At the SevenNet-0 (machine-learned potential) level, tetragonal HfTaO4 in P4/mmm shows a minimum optical phonon frequency ω_min at the Γ point (imaginary modes negative) of -175.8 cm⁻¹.
At the DFT (PBEsol) level, tetragonal Pb2Cd2Se2TeS in P4/mmm shows a theoretical density of 7.657 g cm⁻³, an avg. NN distance r_NN of 2.867 Å, a length of lattice vector a of 4.205 Å, a length of lattice vector c of 11.74 Å and an average of the 6 shortest interatomic distances from the Cd site of 2.963 Å.
At the PET-OMAD-S+D3(BJ) (machine-learned potential) level, WMoSe4 in P-6m2 (+1.2% biaxial strain in the (0001) plane) shows an E(ε) − E(0) of 4.110 meV per atom and a half-trace of the in-plane stress tensor (compression negative) of 2.859 GPa.
According to DFT (LDA), B2NAs in Imm2 (remark: doubtful: it includes the strain energy of another functional's geometry) has a ΔE_f of 0.27 eV/atom.
According to RPBE, trigonal InGaPBi in P3m1 has a ΔE_f of 0.02 eV/atom.
At the rSCAN level, tetragonal scandium niobate (ScNbO4) in P-4m2 (at 9 gigapascals) shows a volume per atom of 10.1 Å³/atom.
According to DFT (PBEsol), cubic LiRuSc2 in Fm-3m has a minimum optical phonon frequency ω_min at the Γ point (imaginary modes negative) of 160.1 cm⁻¹.
According to DFT (PBEsol), LiTaF3 in R-3 has a theoretical density of 7.707 g cm⁻³, an avg. NN distance r_NN of 1.963 Å, a length of lattice vector a of 4.653 Å, a length of lattice vector c of 16.88 Å and an average of the 6 shortest interatomic distances from the Ta site of 2.194 Å.
Experimentally, unstrained La2O3 (P-3m1) has a = 3.93, c = 6.12 Å (powder X-ray diffraction) and a density of 6500 kg/m³, or 6.5 g/cm³. According to DFT (PBEsol), hexagonal lanthanum oxide in P-3m1 (-1% equibiaxial strain in (0001)) has a length of lattice vector a of 3.866 Å, a length of lattice vector c of 6.114 Å, a theoretical density of 6.838 g cm⁻³, an avg. NN distance r_NN of 2.403 Å, a shortest La–neighbor distance in the first coordination shell of 2.331 Å and a d_max from La to its first coordination shell of 2.690 Å.
According to SevenNet-l3i5+D3(BJ) (machine-learned potential), InY2AlN4 in P-4m2 (-0.5% uniaxial strain along [100]) has a volume per atom of 14.9 Å³/atom.
According to GW (G0W0 from PBE), orthorhombic SnGeSi2O8 in Cmm2 has a calculated direct gap E_g,dir of 4.675 eV.
At the SevenNet-0 (machine-learned potential) level, tetragonal Ba2NbZrO6 in P4/mmm (-3% equibiaxial strain in (100)) shows an E(ε) − E(0) of 28.37 meV per atom and a half-trace of the in-plane stress tensor (compression negative) of -10.84 GPa.
According to DFT (PBEsol), tetragonal WAl in P4/mmm (constrained to the TiAl lattice) has a DOS near E_F (about ±0.2 eV) of 0.770 states/eV per atom, a mean magnitude of the group velocity on the Fermi surface of 5.931 10⁵ m/s, a single-crystal elastic constant C11 of 297.7 GPa, a single-crystal elastic constant C12 of 64.88 GPa, a single-crystal elastic constant C13 of 140.6 GPa and a single-crystal elastic constant C33 of 209.8 GPa.
At the DFT (LDA) level, orthorhombic magnesium chloride (MgCl2) in Pnnm shows a G_VRH of 23.50 GPa, an E_VRH of 60.42 GPa, a Poisson's ratio (Voigt–Reuss–Hill average) of 0.285, a longitudinal sound speed in the polycrystalline material of 5.517 km s⁻¹ and a transverse elastic wave velocity in the polycrystal of 3.023 km s⁻¹.
According to DFT (PBEsol), trigonal CdZnTe2 in P3m1 (remark: doubtful) has a mean electronic dielectric constant ε_∞ of 9.015 and a directionally averaged long-wavelength refractive index of 3.002.
At the PET-OMAD-S (machine-learned potential) level, an atomically thin sheet of Ga2SeS (under an in-plane biaxial strain of +1.5%) shows a minimum optical phonon frequency ω_min at the Γ point (imaginary modes negative) of 55.42 cm⁻¹.
At the PET-OMat-S (machine-learned potential) level, tetragonal strontium lanthanum gallate (SrLaGaO4) in I4mm (+0.5% equibiaxial strain in (110)) shows an E(ε) − E(0) of 0.554 meV per atom and a half-trace of the in-plane stress tensor (compression negative) of 1.265 GPa.
According to SevenNet-0 (machine-learned potential), cubic Ru5Cu3 in Im-3m (at 4 gigapascals) has a volume per atom of 13.0 Å³/atom.
According to PET-OMAD-S (machine-learned potential), tetragonal LiSr2CBr in P4/mmm (remark: without LO-TO splitting) has a highest phonon wavenumber at q = 0 (without LO–TO splitting) of 557 cm⁻¹.
According to PET-OMat-S (machine-learned potential), monoclinic Cu2TaCo3 in Cm has a bulk elastic modulus of 170 GPa.
According to DFT (PBEsol), SnGe2S3 in P3m1 has a volume per atom of 20.6 Å³/atom.
According to RPBE, monoclinic GeSi3O8 in P2/m (remark: doubtful: it includes the strain energy of another functional's geometry) has a ΔE_f of -2.03 eV/atom.
According to HSE06@PBE, a sheet of Hf2S3Se (+0.75% uniaxial strain in its plane, at right angles to a shortest lattice vector) has an ionization energy of 6.53 eV.
At the DFT (r2SCAN) level, rhombohedral SnGe5N8 in R-3m (-0.8% equibiaxial strain in (11-20)) shows a calculated E_g of 1.90 eV.